First-principles data

We ran DFT (LDA) on TiN ((111) biaxial strain, ε = -2%) (remark: without LO-TO splitting) and found that its highest phonon wavenumber at q = 0 (without LO–TO splitting) is 584 cm⁻¹.
We ran r²SCAN+SOC on Hf3AgCu2 (P4/mmm, No. 123) and found that its computed band gap is 0.00 eV.
We ran hybrid DFT (HSE06) on B4PAsSb2 (R3m, No. 160) (uniaxial strain ε = +0.5% along [11-20]) and found that its computed minimum direct band gap is 1.964 eV, its strain energy is 0.323 meV per atom and its stress along the uniaxial loading direction (positive for tension) is 1.343 GPa.
We ran DFT (r2SCAN) on Rb2SICl3Br2 (Fmm2, No. 42) and found that its CBM effective mass is 0.46 m_0.
We ran r²SCAN+D3(BJ)-ATM on CsRbAu2F8 (Imm2, No. 44) and found that its formation enthalpy is -1.97 eV/atom.
When Al3CuNi2 (Imma, No. 74) is calculated with hybrid DFT (HSE06), the polycrystalline longitudinal sound velocity is 6.495 km/s, the v_t (polycrystal) is 3.572 km/s and the θ_D^el is 490.0 K.
We ran PET-OMat-S (machine-learned potential) on PbZn2HgSe2Te2 (Cm) and found that its bulk modulus B is 24 GPa.
When Y3N2 (P-3m1) is calculated with PET-OMAD-S (machine-learned potential), the mean atomic volume is 17.7 Å3/atom.
When PdSiS3 (C2/m) is calculated with DFT (LDA), the CBM effective mass is 0.49 m_0.
When Sc6P3TeSe2 (C2/m, No. 12) is calculated with DFT (r2SCAN), the formation enthalpy is -1.76 eV/atom.
When YScAgIn (F-43m, No. 216) is calculated with DFT (PBEsol), the mean atomic volume is 22.6 Å3/atom.
We ran r²SCAN+rVV10 on Al6P2AsSb3 (P3m1, No. 156) and found that its formation enthalpy is -0.39 eV/atom.
We ran DFT (r2SCAN) on CaNiSi2 (R3m, No. 160) and found that its formation enthalpy is -0.55 eV/atom.
When SiC (I212121, No. 24) ((001) biaxial strain, ε = +1%) is calculated with DFT (PBEsol), the strain energy is 1.969 meV per atom and the avg. in-plane stress (+ = tension) is 2.939 GPa.
We ran PET-OMat-S (machine-learned potential) on Ti2Mo2Rh (I4/mmm, No. 139) and found that its mean atomic volume is 15.5 Å3/atom.
We ran DFT (r2SCAN) on Ni6BSi2 (P-62m, No. 189) and found that its mean atomic volume is 10.0 Å3/atom. Experiment gives Ni6BSi2 (P-62m) a volume of 10.38 Å³/atom (diffraction).